Computed values

trirutile Ta2VO6; r²SCAN+rVV10; average volume per atom: 11.4 Å³/atom [measured: volume 11.05 Å³/atom (diffraction)]
PbScSnF7 [P4/nmm]; r²SCAN+rVV10; ΔEf: -3.12 eV/atom
Cs3SbTe4 [P-421c]; DFT-r2SCAN; net magnetization: 0.00 Bohr magnetons per atom
Li2CaOs2O7 [I4/mmm]; DFT-r2SCAN; net magnetization: 0.00 Bohr magnetons per atom
NaAu2In [Fm-3m]; DFT-r2SCAN; ΔEf: -0.30 eV/atom
Ti2Cu [I4/mcm]; DFT-PBE; ΔEf: -0.01 eV/atom [measured: Ti2Cu (I4/mmm): formation enthalpy -24.6 kJ/mol (calorimetry)]
NaMgAlO3 [C2/m]; DFT-r2SCAN; average volume per atom: 9.3 Å³/atom
MnTcO3 [R-3]; r²SCAN+U; ρ: 5.89 g cm⁻³; E_compound − E_competing phases: -12 meV/atom
PbSbO2I [Cmmm]; vdW-DF-cx; average volume per atom: 21.4 Å³/atom
ThGe2O6 [P-31m]; DFT-r2SCAN; average volume per atom: 11.9 Å³/atom
MgMn2Ni3Ge3 [Pnma]; DFT-r2SCAN; average volume per atom: 14.1 Å³/atom
monoclinic Na3YCl6 [P21/c]; r²SCAN+rVV10; ρ: 2.53 g cm⁻³; E_compound − E_competing phases: 5 meV/atom; E_coh: 3.93 eV/atom